DFT results

Q: What does r²SCAN give for cubic indium(III) phosphide (F-43m) (shear strain of +3.6% between the [110] and [001] directions)?
A: The calculated direct band gap is 0.727 eV.
In experiments on unstrained InP (cubic, F-43m), the band gap is 1.34 eV (293 K).

Q: What does r²SCAN give for AuPd2NiSi4 (Pm)?
A: The density of states within about 0.4 eV of the Fermi energy is 0.324 states/eV per atom.

Task: estimate the r²SCAN result for scandia (Sc2O3) (Ia-3) (lattice fixed to that of Y2O3).
Answer: conduction-band effective mass 1.78 m_0

Task: estimate the vdW-DF-C09 result for Ba2ZrTiO6 (P4/mmm) (remark: doubtful).
Answer: hole effective mass (harmonic mean over directions) 1.265 m_0

Q: What does PBE+U give for Ni6OF11 (Amm2)?
A: The E_f is -2.19 eV atom⁻¹.

Task: estimate the LDA result for Li3Cd (Fm-3m) (lattice fixed to that of Li3Au).
Answer: incompressibility 50 GPa

Task: estimate the bond-order (force field) result for zinc-blende cadmium telluride (F-43m) (biaxially strained by +2.4% in the (001) plane, cell otherwise fixed).
Answer: energy difference ΔE with respect to the unstrained lattice 9.517 meV/atom and direction-averaged in-plane stress σ_ip (positive for tension) 1.776 GPa

Task: estimate the revPBE result for LiMgPtSn (F-43m).
Answer: cell volume per atom 17.5 Å^3/atom
Experiment gives LiMgPtSn (F-43m) a volume of 16.36 Å³/atom (diffraction).